Calculated properties

hybrid DFT (HSE06) gives Ba₂RuBO₆ in No. 225 (remark: not the ground state) a lowest optical phonon at the zone centre (negative if imaginary) of -732.6 cm⁻¹.
DFT (r2SCAN) predicts that stannite Cu₂CdGeS₄ has a mean electron mass of 0.14 m_e.
MS2 gives BaRhAl₄Si₂ (barium rhodium aluminum silicide) in No. 123 a density of states within about 0.2 eV of the Fermi level of 0.231 states/eV per atom.
WC gives Ag₃Al₂GaS₆ (silver aluminum gallium sulfide) in No. 157 (remark: doubtful: it includes the strain energy of another functional's geometry) an energy of mixing from AgAlS2 and AgGaS2 in the P3m1 structure of 1.364 meV/atom.
r²SCAN+rVV10 predicts that GeNb₃C₃Sn in No. 25 (+1.5% (001) biaxial strain, out-of-plane dimension fixed) has a density of states within about 0.2 eV of the Fermi level of 0.461 states/eV per atom, an energy relative to the unstrained cell of 6.618 meV/atom and a mean in-plane stress, positive in tension of 4.114 GPa.
LAK gives PdAu₂In intermetallic in No. 123 a density of states within about 0.2 eV of the Fermi level of 0.403 states/eV per atom and a mean Fermi velocity of 7.581 10⁵ m/s.
OFR2 gives L12 Ni₃Fe (-2% uniaxial deformation along [110]) a calculated band gap of 0.00 eV.
PET-OMat-S (machine-learned potential) gives NiAu₈ intermetallic in No. 139 a volume of 17.2 Å³/atom.
DFT (r2SCAN) gives Co₂HfSi₂ (cobalt hafnium silicide) in No. 139 (biaxially strained by +0.75% in the (100) plane) a volume of 13.2 Å³/atom.
DFT (r2SCAN) gives PdFeOTe in No. 129 (remark: doubtful: it relaxed to a cell whose proportions differ from the given one's by over 8%) a lowest optical phonon at the zone centre (negative if imaginary) of 41.20 cm⁻¹.
rigid-ion Morse (force field) predicts that hexagonal Gd₂O₃ (+2.25% shear, axes [11̄00] and [0001]) (remark: without LO-TO splitting) has a top optical phonon of 500 cm-1. As measured, unstrained Gd2O3 (Ia-3) has a highest zone-centre phonon of 569 cm⁻¹ (powder, Raman).
PET-OMAD-S+D3(BJ) (machine-learned potential) gives alpha-HgS (-0.75% uniaxial deformation along [0001]) a volume of 21.5 Å³/atom. Experiment gives unstrained HgS (P3221) a volume of 23.55 Å³/atom (diffraction).